Formula	Space group	System	Theory	Result	lab value
Ca2BiBr	R-3m	+2% strain along the [0001] axis, no transverse cell relaxation	DFT (LDA)	lowest optical phonon at the zone centre (negative if imaginary) 45.10 cm⁻¹	-
GeSe	Pmmn	-	rVV10	density 5.197 g/cm³; mean distance to the nearest neighbour 2.717 Å; lattice constant a 4.035 Å; lattice constant b 5.778 Å; lattice constant c 4.155 Å; mean distance from the Ge site to its 3 nearest neighbours 2.775 Å	GeSe (Pnma): density = 5.6 g/cm³
VRh	P2/m	(001) in-plane biaxial strain of +1%	DFT-PBEsol	volume 13.3 Å³ per atom	unstrained VRh (P4/mmm): volume = 13.58 Å³/atom (diffraction)
As2S2Te	R3m	-	r2SCAN+rVV10	hole mass (harmonic mean over directions) 0.410 m_e	-
YV2Ga2	I4/mmm	at 20 gigapascals	DFT-r2SCAN	change in volume -12.46 %	-
HgZnSn2Sb4	I-4	-	DFT-PBEsol	lowest optical phonon at the zone centre (negative if imaginary) 30.42 cm⁻¹	-
TaPtAl	F-43m	ε_[110] = -3.6%, uniaxial	DFT (LDA)	volume 17.5 Å³ per atom	-
VFeF6	R-3	-	DFT-PBEsol	density of states within about 0.2 eV of the Fermi level 0.615 states/eV per atom; spin polarisation near the Fermi level -100 %; largest spin moment on one atom 3.764 μB	-
VNi5	C2/m	ε_[001] = +1%, uniaxial	DFT-HSE06	density of states within about 0.2 eV of the Fermi level 0.515 states/eV per atom; energy relative to the unstrained cell 0.605 meV/atom; uniaxial stress, positive in tension 1.905 GPa	-
SrLaPSe	R3m	-0.8% biaxial strain in the (0001) plane	DFT-r2SCAN	volume 29.3 Å³ per atom	-
Cr2PtAu5	I4/mmm	-	DFT-PBEsol	formation energy 0.07 eV per atom	-
LuPtP	Amm2	-	DFT-HSE06	density of states within about 0.4 eV of the Fermi level 0.286 states/eV per atom	-